Computed values

According to PET-OMAD-S (machine-learned potential), cubic Cs<sub>4</sub>FI<sub>3</sub> [Pm-3m, #221] has a bulk modulus of 11 GPa.
According to PBEsol, GeTe [P63/mmc] has a bulk modulus of 52 GPa. When GeTe (R3m) is measured, the bulk modulus is 36.7 GPa (resonant ultrasound spectroscopy at room temperature).